Computed values

With DFT (r2SCAN), we obtain for wurtzite boron nitride (+1% biaxial strain parallel to (0001)) an ε(0) of 7. In experiments on unstrained BN (hexagonal, P63/mmc), the static permittivity is 4.15 (ceramic, 298 K, hot-pressed, 100 Hz to 100 MHz).
With DFT (LDA), we obtain for HfPtSi (space group F-43m) an enthalpy of formation of -1.1 eV per atom.
With DFT (LDA), we obtain for Ga₂Al₃PSb₄ (space group R3m) (+2% biaxial strain in (0001), no Poisson relaxation) a total energy per atom referenced to zero strain of 9.392 meV per atom and a ⟨σ∥⟩ (tension positive) of 2.675 GPa.
Calculations on Sc₂WN₂O₂ (space group P-6m2) with MACE-MPA-0 (machine-learned potential) yield an average volume per atom of 12 Å3/atom.
With DFT (LDA), we obtain for AlIn₃N₄ (space group Cm) an electron effective mass of 0.08 mₑ.
Calculations on TiMoMn₂ (space group Fm-3m) with revPBE yield an enthalpy of formation of -0.2 eV per atom.
With PET-OMat-S (machine-learned potential), we obtain for AuNiSn₂ (space group P3m1) a bulk modulus of 89 GPa.
Calculations on YScInN3 (space group P3m1) (-2.4% biaxial strain in the (11-20) plane) with DFT-PBEsol yield a total energy per atom referenced to zero strain of 19.10 meV per atom and a ⟨σ∥⟩ (tension positive) of -10.05 GPa.
With HSE06@PBE, we obtain for a sheet of InS a calculated minimum vertical band gap of 2.957 eV.
Calculations on CsBa2PI2 (space group P-6m2) with PBE+D3 yield a wavenumber of the lowest-lying optical phonon at the Brillouin zone centre (negative if imaginary) of 32.50 cm⁻¹.
With rigid-ion Morse (force field), we obtain for GeSiO₄ (space group P2₁/c) (uniaxial [001] strain of +2.25%) an average volume per atom of 9 Å3/atom.
Calculations on Y2Sc2InN5 (space group I4/mmm) with PET-OMAD-S (machine-learned potential) yield an enthalpy of formation of -1.5 eV per atom.
Calculations on Mg₂AsI (space group P3m1) (-2.25% biaxial strain in (10-10), no Poisson relaxation) with r²SCAN0 yield a calculated minimum vertical band gap of 3.720 eV.
Calculations on BaSr₂Cl₆ (space group P-6) (-1.5% biaxial strain parallel to (0001)) with DFT (r2SCAN) yield a lattice strain perpendicular to the (0001) planes of 1.483 %.
With AM05, we obtain for PbZnS₂ (space group R-3m) an average volume per atom of 20 Å3/atom.
With DFT (LDA), we obtain for CoZnO₂ (space group P-6m2) a magnetic moment per atom of 0.7 μB/atom.
Calculations on Co₃Ru (space group P-6m2) with PET-OMat-S (machine-learned potential) yield an average volume per atom of 12 Å3/atom.
Calculations on Ca₂TiRuO₆ (space group P4/mmm) with DFT-PBE yield a mean density of states in a window of roughly ±0.2 eV centred on EF of 0.350 states/eV per atom and a spin polarization P close to the Fermi level of 2.19 %.
With PET-OMat-S (machine-learned potential), we obtain for hafnium titanate (HfTiO₄) (space group Pc) a wavenumber of the lowest-lying optical phonon at the Brillouin zone centre (negative if imaginary) of 120.8 cm⁻¹.
Calculations on Ta₂Cu (space group P4/mmm) with revPBE yield an average volume per atom of 18 Å3/atom.
With PBE+D3(BJ), we obtain for SrSnS₃ (space group P6₃/mmc) an average volume per atom of 25 Å3/atom.
With AM05, we obtain for PtAgCuAl (space group Pmmm) an enthalpy of formation of -0.4 eV per atom.
With RPBE, we obtain for a sheet of Ge2SSe3 an ionization potential of 5.6 eV.
With DFT-PBE, we obtain for Pb₄SnTe₅ (space group I4/mmm) a bulk modulus of 39 GPa.
With DFT-PBEsol, we obtain for TiTa₂Al₉ (space group Fmmm) (+0.5% biaxial strain parallel to (001)) (remark: without LO-TO splitting) a highest phonon wavenumber at q = 0 (without LO–TO splitting) of 374 cm⁻¹.
Calculations on CaCoCO₂ (space group P4/mmm) with CHGNet 0.3.0 (machine-learned potential) yield a wavenumber of the lowest-lying optical phonon at the Brillouin zone centre (negative if imaginary) of -350.2 cm⁻¹.
With DFT (r2SCAN), we obtain for HfTiNb₂Si₄ (space group Pm) (+0.75% biaxial strain parallel to (100)) a d_max from Nb to its first coordination shell of 2.821 Å and a lattice strain perpendicular to the (100) planes of -0.430 %.
Calculations on OsIrS₄ (space group P2/m) (pressure: 1.5 GPa) with rVV10 yield a mean density of states in a window of roughly ±0.2 eV centred on EF of 0.887 states/eV per atom.
Calculations on barium stannate (BaSnO₃) (space group I4/m) (at the lattice parameters of BaTiO₃) with LDA+U yield a calculated minimum vertical band gap of 1.892 eV. In experiments on unstrained BaSnO3 (cubic perovskite, Pm-3m), the smallest direct gap is 3.1 eV (single crystal, optical transmission).
Calculations on RbBH₈O₇ (space group P-1) with MACE-MPA-0+D3(BJ) (machine-learned potential) yield an average volume per atom of 10 Å3/atom.
With PET-OMat-S (machine-learned potential), we obtain for wurtzite indium arsenide (space group P6₃mc) (remark: without LO-TO splitting) a highest phonon wavenumber at q = 0 (without LO–TO splitting) of 199 cm⁻¹. Experimentally, InAs (P63mc) has a highest zone-centre phonon of 217.2 cm⁻¹ (nanostructure, 78 K, Raman scattering).
With PBE+D3, we obtain for Na₃SbSeS₃ (space group R3m) (-2.25% biaxial strain parallel to (0001)) (remark: doubtful) an electron effective mass of 0.83 mₑ.